{"formula": "In₂GaTe₂Se", "sg": "Immm, no. 71", "xc": "r²SCAN", "cell volume per atom [A^3/atom]": 27}
{"formula": "Mg₂GaAl₃O₈", "sg": "Cm, no. 8", "case": "+1.5% uniaxial strain along [010]", "xc": "GGA-PBEsol", "cell volume per atom [A^3/atom]": 10}
{"formula": "MnNiCl4", "sg": "Cmmm", "xc": "GGA-PBE", "cell volume per atom [A^3/atom]": 21}
{"formula": "Al₃B₅N₈", "sg": "Amm2, no. 38", "xc": "rev-vdW-DF2", "cell volume per atom [A^3/atom]": 11}
{"formula": "Al₂NP", "sg": "Pmc2₁, no. 26", "xc": "r²SCAN", "cell volume per atom [A^3/atom]": 15}
{"formula": "AgCu2Al", "sg": "F-43m", "case": "at 6 GPa", "xc": "PET-OMAD-S (machine-learned potential)", "cell volume per atom [A^3/atom]": 13}
{"formula": "YScLa₂O₆", "sg": "P3̄m1, no. 164", "xc": "SevenNet-0 (machine-learned potential)", "cell volume per atom [A^3/atom]": 17}
{"formula": "K₂CuF₄", "sg": "P2₁/c, no. 14", "expt.": "K2CuF4 (I4/mmm): volume = 15.64 Å³/atom (diffraction)", "xc": "r²SCAN", "cell volume per atom [A^3/atom]": 16}
{"formula": "PbZnTe₂", "sg": "I4/mcm, no. 140", "case": "at 8 GPa", "xc": "LDA", "cell volume per atom [A^3/atom]": 24}
{"formula": "Al₇PAs₆", "sg": "Imm2, no. 44", "xc": "GFN1-xTB (tight binding)", "cell volume per atom [A^3/atom]": 22}
{"formula": "Mg3ZnO4", "sg": "Pm-3m", "xc": "LDA", "cell volume per atom [A^3/atom]": 9}
{"formula": "CoPd", "sg": "R3̄m, no. 166", "case": "-1.5% uniaxial strain along [0001]", "xc": "GGA-PBEsol", "cell volume per atom [A^3/atom]": 13}
{"formula": "IrNi₃Si₄", "sg": "Pm, no. 6", "xc": "GGA-PBEsol", "cell volume per atom [A^3/atom]": 12}
{"formula": "Ge5Si3", "sg": "Pmm2", "case": "+0.75% uniaxial strain along [100]", "xc": "Tersoff (force field)", "cell volume per atom [A^3/atom]": 22}
{"formula": "NbAs", "sg": "P6₃mc, no. 186", "expt.": "NbAs (I41md): volume = 17.39 Å³/atom (diffraction)", "xc": "r²SCAN", "cell volume per atom [A^3/atom]": 21}
{"formula": "In₂GaAlS₆", "sg": "P6̄m2, no. 187", "xc": "LDA", "cell volume per atom [A^3/atom]": 20}
{"formula": "HfSi₃O₈", "sg": "Fmm2, no. 42", "xc": "PET-MAD-S 1.6+D3(BJ) (machine-learned potential)", "cell volume per atom [A^3/atom]": 20}
{"formula": "NiBr₂", "sg": "R3̄m, no. 166", "case": "+0.8% biaxial strain in the (0001) plane", "expt.": "unstrained NiBr2 (R-3m): volume = 24.21 Å³/atom (diffraction)", "xc": "r2SCAN+rVV10", "cell volume per atom [A^3/atom]": 24}
{"formula": "omega-phase Ti", "case": "+2% biaxial strain in the (10-10) plane", "expt.": "unstrained Ti (P63/mmc): volume = 17.66 Å³/atom (diffraction)", "xc": "GGA-PBE", "cell volume per atom [A^3/atom]": 18}
{"formula": "ZrSi₄C₅", "sg": "I4̄, no. 82", "xc": "GGA-PBEsol", "cell volume per atom [A^3/atom]": 11}
{"formula": "NiSe", "sg": "F4̄3m, no. 216", "expt.": "NiSe (P63/mmc): volume = 15.55 Å³/atom (diffraction)", "xc": "MACE-MPA-0 (machine-learned potential)", "cell volume per atom [A^3/atom]": 19}
{"formula": "Hf2Ta3NbC6", "sg": "Pm", "case": "-1% biaxial strain in the (001) plane", "xc": "r²SCAN", "cell volume per atom [A^3/atom]": 11}
{"formula": "orthorhombic tridymite (SiO₂)", "sg": "C222₁, no. 20", "case": "+1.6% uniaxial strain along [100]", "expt.": "unstrained SiO2 (C2221): volume = 15.08 Å³/atom (diffraction)", "xc": "AM05", "cell volume per atom [A^3/atom]": 14}
{"formula": "Sn", "sg": "Ia3̄, no. 206", "case": "at 2.5 GPa", "expt.": "Sn (I41/amd) at ambient pressure: volume = 27.06 Å³/atom (298 K, diffraction)", "xc": "MACE-MPA-0 (machine-learned potential)", "cell volume per atom [A^3/atom]": 31}
{"formula": "RbSnF₃", "sg": "Pm3̄m, no. 221", "expt.": "RbSnF3 (P21/c): volume = 20.64 Å³/atom (296 K, diffraction)", "xc": "GGA-PBE", "cell volume per atom [A^3/atom]": 21}
{"formula": "Sn2MgIn", "sg": "Fm-3m", "xc": "GGA-PBE", "cell volume per atom [A^3/atom]": 26}
{"formula": "Ag₃Cu₃N₂", "sg": "P4̄m2, no. 115", "xc": "GGA-PBE", "cell volume per atom [A^3/atom]": 17}
{"formula": "GeSiCSn", "sg": "P3m1, no. 156", "case": "at 4 GPa", "xc": "SevenNet-0 (machine-learned potential)", "remark": "doubtful: it relaxed to a cell whose proportions differ from the given one's by over 8%", "cell volume per atom [A^3/atom]": 18}
{"formula": "Sn₃Si₅", "sg": "P4̄3m, no. 215", "xc": "GFN1-xTB (tight binding)", "cell volume per atom [A^3/atom]": 26}
{"formula": "Cd₆Se₅Te", "sg": "Cm, no. 8", "case": "+2.25% biaxial strain in the (010) plane", "xc": "r²SCAN", "cell volume per atom [A^3/atom]": 31}
{"formula": "HfTa2O6", "sg": "P-3m1", "xc": "GGA-PBE", "cell volume per atom [A^3/atom]": 11}
{"formula": "Ge₃Si₃N₈", "sg": "C2, no. 5", "case": "+1.2% uniaxial strain along [100]", "xc": "GGA-PBE", "cell volume per atom [A^3/atom]": 11}